SiO2 [P6222], -2% uniaxial strain along [11-20] by PBE0@PBE -> calculated energy band gap 8.13 eV [experimental value: unstrained SiO2 (amorphous, fused silica): band gap = 9.0 eV (298 K)]
Cd2SSe [P4/nmm] by vdW-DF (remark: doubtful) -> density of states within about 0.2 eV of the Fermi energy 0.080 states/eV per atom
Bi4Te2Se [R-3m, No. 166], -0.8% uniaxial deformation along [1-100] by PBE+D3(BJ) -> atomic volume 32.4 Å3/atom
Ni2NBr [P3m1] by LDA -> compression modulus 126 GPa
Bi3Eu [P4/mmm, No. 123] by PBEsol -> heat of formation -0.54 eV per atom
ordered SrHf0.5Zr0.5O3 [P4/mmm, No. 123], at 6 GPa by PBE -> calculated energy band gap 3.65 eV
LiLa2FeO6 [R-3], +2.4% biaxial strain in the (0001) plane by r2SCAN -> a 5.581 Å, c-axis lattice parameter 12.89 Å, density 6.253 g cm⁻³, nearest-neighbor distance averaged over all atoms 2.000 Å, shortest center-to-vertex distance in the O coordination polyhedron 1.859 Å, largest O–ligand distance in the first coordination shell 2.073 Å
cinnabar-phase mercuric selenide [P3121, No. 152] by PBE -> density of states within about 0.4 eV of the Fermi energy 0.351 states/eV per atom
ZnPdMg2 [P4/mmm, No. 123], -1% uniaxial deformation along [110] by PBEsol -> a 3.191 Å, c-axis lattice parameter 6.375 Å, density 5.639 g cm⁻³, nearest-neighbor distance averaged over all atoms 2.731 Å, shortest center-to-vertex distance in the Zn coordination polyhedron 2.805 Å, largest Zn–ligand distance in the first coordination shell 3.191 Å
CrWSi4 [Cmmm, No. 65], under biaxial strain of +1.6% in the (001) plane by PBEsol -> density of states within about 0.2 eV of the Fermi energy 0.122 states/eV per atom, elastic strain energy 10.50 meV/atom, average in-plane normal stress (+ tensile, − compressive) 8.230 GPa
Ge2BiSbS5 [R3m, No. 160] by r2SCAN+rVV10 -> atomic volume 23.4 Å3/atom
antifluorite dilithium telluride by PBE+D3 -> atomic volume 22.0 Å3/atom [experimental value: volume = 22.93 Å³/atom (diffraction)]
Sn3Ag [Pm-3m, No. 221], shear strain of +4.5% between the [001] and [110] directions by PBE -> mean magnitude of the group velocity on the Fermi surface 7.921 10⁵ m/s, τ 0.799 GPa
wurtzite GaN [P63mc] by PBE -> second-order elastic constant C33 353.4 GPa, second-order elastic constant C44 89.24 GPa, Poisson's ratio (Hill) 0.246, hardness (Vickers, empirical estimate) 15.77 GPa, longitudinal sound velocity vl (polycrystalline) 7.239 km s⁻¹, polycrystalline transverse sound velocity 4.204 km s⁻¹ [experimental value: C33 = 393.8 GPa (wurtzite, 0 K, through-thickness acoustic resonance), C44 = 105 GPa (298 K), Poisson's ratio = 0.255 (isotropic average of measured elastic constants), microindentation hardness = 10.2 GPa (wurtzite), longitudinal speed of sound = 8 km/s (wurtzite), transverse speed of sound = 4.444 km/s (single crystal, average of measured single-crystal elastic constants)]
ordered Hf0.5Ti0.5O2 [P-4m2, No. 115] by SevenNet-l3i5 (machine-learned potential) -> atomic volume 10.7 Å3/atom
BiNaTe2 [I41/amd, No. 141] by LDA -> atomic volume 30.8 Å3/atom
ordered Hf0.5Zr0.5GeO4 [I-4, No. 82], at 5 GPa by PBE0@PBE -> calculated energy band gap 6.68 eV
RuHfPb2O6 [Fm-3m, No. 225], +1.5% uniaxial deformation along [110] by PBEsol -> magnetization M 0.20 Bohr magnetons per atom
Ga2PSb [R3m], on the lattice of In2PSb by LDA -> calculated energy band gap 0.00 eV
MoTe2 (molybdenum(IV) telluride), 2D sheet by HSE06 -> IP 5.22 eV
ordered In0.5Ga0.5P0.75Sb0.25 [Amm2, No. 38] by PBEsol -> atomic volume 24.7 Å3/atom
ordered In0.5Ga0.5Se [P4/ncc, No. 130] by PET-MAD-S 1.6 (machine-learned potential) (remark: doubtful: it includes the strain energy of another functional's geometry) -> structural energy difference relative to the P3m1 form 55.07 meV/atom
CoFe6 [C2/m, No. 12] by PBE (remark: doubtful) -> density of states within about 0.2 eV of the Fermi energy 0.752 states/eV per atom
HfSiO4 (hafnium orthosilicate) [Fmmm, No. 69] by optB88-vdW -> electron effective mass 0.75 mₑ